Calculated properties

Calculations on trigonal ZrHf$_2$SSe$_5$ [#156] (under biaxial strain of +0.8% in the (0001) plane) with vdW-DF-C09 yield a strain energy per atom of 1.466 meV atom⁻¹ and an average in-plane stress (σ$_{xx}$ + σ$_{yy}$)/2 (tensile > 0) of 1.179 GPa.
With DFT-PBE, we obtain for trigonal AlGa$_5$In$_2$N$_8$ [#156] a cell parameter a of 3.291 Å, a lattice parameter c of 21.58 Å, a ρ$_{calc}$ of 5.883 g cm⁻³ and a mean nearest-neighbour (NN) spacing of 1.976 Å.
Calculations on L11 CuPt with DFT-PBE yield a ⟨v$_F$⟩ of 6.964 10⁵ m/s.
With PBE+D3(BJ), we obtain for monoclinic TiHfI$_8$ [#3] a smallest first-neighbour distance of iodine of 2.583 Å and a distance from I to its farthest first-shell neighbor of 2.986 Å.
With DFT-PBEsol, we obtain for monoclinic zinc tin trioxide (ZnSnO$_3$) [#12] (ε = +2% along [010], all other strain components zero) a CBM effective mass of 0.16 mₑ.
Calculations on a two-dimensional crystal of Mo$_2$S$_3$Se (ε = +1.5% along the shortest lattice translation, zero transverse strain) with PET-OMat-S (machine-learned potential) yield a strain energy per atom of 2.396 meV atom⁻¹ and a uniaxial stress (tension positive) of 1.685 N/m.
With DFT-PBE, we obtain for orthorhombic Zr$_2$SrBaO$_6$ [#38] (under biaxial strain of -1.5% in the (010) plane) a distance from O to its farthest first-shell neighbor of 2.114 Å and an ε$_⊥$ (normal to the (010) plane) of 1.030 %.
With MS2, we obtain for tetragonal Au$_2$LaSi$_2$ [#139] a density of states N(E) averaged over approximately E$_F$ ± 0.2 eV of 0.266 states/eV per atom.
Calculations on trigonal Pb$_2$MgS$_2$Se [#156] (cell parameters taken from MgCd$_2$S$_2$Se) with HSEsol yield a calculated lowest direct band-gap energy E$_{dir}$ of 0.853 eV.
With DFT-PBE, we obtain for orthorhombic PdPtGeSi [#31] a volume per atom of 16 A^3/atom.
Calculations on hexagonal MoWO$_4$ [#187] (under biaxial strain of -1% in the (0001) plane) with PBE+D3(BJ) yield a volume per atom of 11 A^3/atom.
With DFT-r2SCAN, we obtain for monoclinic NiPt$_3$GeSi$_3$ [#6] a ρ$_{calc}$ of 11.33 g cm⁻³, a mean nearest-neighbour (NN) spacing of 2.377 Å, a cell parameter a of 5.526 Å, a b of 3.566 Å, a lattice parameter c of 5.957 Å and an angle β between the conventional lattice vectors a and c of 90.05 deg.
With DFT-PBEsol, we obtain for tetragonal VHfN$_2$ [#123] a magnetic moment per atom of 0.2 Bohr magnetons per atom.
With DFT-PBE, we obtain for trigonal Co$_2$Ir [#156] (pressurized to 6 GPa) a volume per atom of 12 A^3/atom.
With DFT (LDA), we obtain for orthorhombic cobalt monoboride (CoB) [#62] (uniaxial [100] strain of -1%) (remark: doubtful) a density of states N(E) averaged over approximately E$_F$ ± 0.2 eV of 0.146 states/eV per atom.
With DFT-HSE06, we obtain for Rb4VS4 [P-43m] (remark: doubtful: the run may have ended in a false, metastable or unconverged electronic or spin state) a calculated band gap of 0.0 eV.
Calculations on a two-dimensional crystal of gallium monotelluride (GaTe) with HSE06@PBE yield a calculated band gap of 2.1 eV.
With DFT-PBEsol, we obtain for a sheet of ScSb3Te6 (remark: doubtful: it includes the strain energy of another functional's geometry) an E$_f$ of -0.3 eV atom⁻¹.
With DFT-PBE, we obtain for cinnabar-phase mercury(II) selenide an E$_f$ of -0.3 eV atom⁻¹. When HgSe (F-43m) is measured, the formation enthalpy is -43.3 kJ/mol, or -0.224 eV/atom.
Calculations on NiPd2In [F-43m] (at 6 GPa) with DFT-PBE yield a volume per atom of 15 A^3/atom.
With DFT (LDA), we obtain for Zr2TiO6 [P-3m1] a volume per atom of 10 A^3/atom.
With MACE-MPA-0 (machine-learned potential), we obtain for cubic TiHfLaLiO$_6$ [#216] an E$_f$ of -3.2 eV atom⁻¹.
With Tersoff (force field), we obtain for monoclinic Ge$_5$Si$_9$ [#8] (strained +2.4% in shear between [001] and [010]) a strain energy per atom of 2.455 meV atom⁻¹ and a shear stress τ of 1.574 GPa.
Calculations on rhombohedral Ni$_3$Y$_2$AsCl [#160] with MACE-MPA-0 (machine-learned potential) yield a lowest zone-center optical phonon frequency (negative if imaginary) of 59.06 1/cm.
With PBE0@PBE, we obtain for orthorhombic Al$_3$PAs$_2$ [#44] (ε = +2% along [010], all other strain components zero) a calculated lowest direct band-gap energy E$_{dir}$ of 2.927 eV.
With DFT-PBEsol, we obtain for pyrochlore lanthanum stannate a ρ$_{calc}$ of 6.803 g cm⁻³, a mean nearest-neighbour (NN) spacing of 2.149 Å, a cell parameter a of 10.70 Å and an average Sn-site bond length (6 nearest neighbors) of 2.086 Å. In experiments on it, a = 10.711 Å (single crystal, single-crystal X-ray diffraction).
With DFT (LDA), we obtain for monoclinic SnInAu [#8] (remark: doubtful) a ⟨v$_F$⟩ of 10.88 10⁵ m/s.
With MACE-MPA-0 (machine-learned potential), we obtain for orthorhombic Ni$_3$Fe$_2$Mn [#47] a volume per atom of 12 A^3/atom.
With revPBE+D3, we obtain for Sn3S4Se2 [P-3m1] (+1.5% biaxial strain in the (0001) plane, other dimensions held) a calculated lowest direct band-gap energy E$_{dir}$ of 1.113 eV.
Calculations on a sheet of HfSnZr2Te8 with PET-OMat-S (machine-learned potential) yield an E$_f$ of -0.7 eV atom⁻¹.
With PBE+D4, we obtain for Al4Ga4P5As3 [Cm] (remark: doubtful) a CBM effective mass of 0.16 mₑ.
Calculations on trigonal InGaN$_2$ [#156] with DFT-PBEsol yield a calculated lowest direct band-gap energy E$_{dir}$ of 0.412 eV. In the lab, In0.5Ga0.5N (alloy, wurtzite, P63mc) shows a band gap of 1.75 eV (film, 295 K, optical absorption).